First-principles data

Measurements on CoTe (P63/mmc) find a formation enthalpy of -37.6 kJ/mol (NiAs type, 298 K). We ran r2SCAN on hexagonal cobalt telluride (CoTe) in P63/mmc, #194 and found that its ΔHf is 0.0 eV/atom.
When tetragonal Ag2MgSiTe4 in I-42m, #121 is calculated with r2SCAN+rVV10, the ΔHf is -0.3 eV/atom.
We ran r2SCAN on SrRh2As2 in I4/mmm and found that its ΔHf is -0.9 eV/atom.
We ran r2SCAN on La2Zr2O5Se2 in I4/mmm and found that its ΔHf is -3.3 eV/atom.
When trigonal lanthanum gallium zirconium oxide (La3Ga5ZrO14) in P321, #150 is calculated with r2SCAN, the ΔHf is -2.9 eV/atom.
When orthorhombic Bi3O7Te in C2221, #20 is calculated with r2SCAN, the ΔHf is -1.1 eV/atom.
We ran r2SCAN on tetragonal scandium sulfide (Sc2S) in P4/nmm, #129 and found that its ΔHf is -1.4 eV/atom.
When O4PPr (P21/c) is measured, the formation enthalpy is -1983 kJ/mol (powder, 298 K, oxide melt solution calorimetry). We ran r2SCAN on monoclinic O4PPr and found that its ΔHf is -3.2 eV/atom.
When orthorhombic rubidium lanthanum fluoride (RbLaF4) in Pnma, #62 is calculated with r2SCAN, the ΔHf is -4.0 eV/atom.
When trigonal cesium aluminum molybdenum oxide (CsAlMo2O8) in P-3m1, #164 is calculated with r2SCAN, the ΔHf is -2.5 eV/atom.
When trigonal BaGe4O9 in P321, #150 is calculated with r2SCAN, the ΔHf is -2.1 eV/atom.
When Cu2ZnSiTe2Se2 in C2 is calculated with r2SCAN, the ΔHf is -0.3 eV/atom.
We ran r2SCAN on monoclinic barium tin oxide (BaSn2O3) in C2/c, #15 and found that its ΔHf is -2.0 eV/atom.
When NaPrTiO4 in P4/nmm is calculated with r2SCAN, the ΔHf is -3.2 eV/atom.
We ran r2SCAN+rVV10 on monoclinic AgCd2GaS2Se2 in Cm, #8 and found that its ΔHf is -0.6 eV/atom.
When tetragonal barium calcium cobalt nitride (BaCa4Co2N4) in P4/ncc, #130 is calculated with r2SCAN, the ΔHf is -0.8 eV/atom.
When triclinic lutetium niobium oxide (Lu3NbO7) in P-1, #2 is calculated with r2SCAN, the ΔHf is -3.6 eV/atom.
When triclinic iron oxide (Fe14O15) in P-1, #2 is calculated with r2SCAN+U, the ΔHf is -1.5 eV/atom.
When rhombohedral SbSiTe3 in R-3, #148 is calculated with r2SCAN+rVV10, the ΔHf is -0.1 eV/atom.
When trigonal AgAsO6Te in P-31c, #163 is calculated with r2SCAN, the ΔHf is -1.0 eV/atom.
When BaMg2Al2N4 in Cm is calculated with r2SCAN, the ΔHf is -1.2 eV/atom.
When PdSnSe3 in C2/m is calculated with r2SCAN+rVV10, the ΔHf is -0.4 eV/atom.
We ran r2SCAN+U on monoclinic As2BaMnO8 in C2/m, #12 and found that its ΔHf is -2.0 eV/atom.
We ran r2SCAN on BaGa2O4 in Cmc21 and found that its ΔHf is -2.5 eV/atom.
When FeTiO3 (R-3) is measured, the formation enthalpy is -1246.4 kJ/mol (298 K). We ran r2SCAN+U on monoclinic iron titanium oxide (FeTiO3) in Cc, #9 and found that its ΔHf is -2.6 eV/atom.
When tetragonal NdSbTe in P4/nmm, #129 is calculated with r2SCAN+rVV10, the ΔHf is -1.4 eV/atom.
We ran r2SCAN on K3V5O14 in P31m and found that its ΔHf is -2.5 eV/atom.
When CdInSbSe in R3m is calculated with r2SCAN+rVV10, the ΔHf is -0.4 eV/atom.
When orthorhombic silver aluminum fluoride (Ag2AlF5) in Immm, #71 is calculated with r2SCAN, the ΔHf is -2.5 eV/atom.
We ran r2SCAN+rVV10 on monoclinic silver bismuth sulfide (AgBi4S7) in Cm, #8 and found that its ΔHf is -0.4 eV/atom.
We ran r2SCAN on monoclinic Cu2HgS2SiTe2 in C2, #5 and found that its ΔHf is -0.3 eV/atom.
When monoclinic LaO8P2V in C2, #5 is calculated with r2SCAN+U, the ΔHf is -3.0 eV/atom.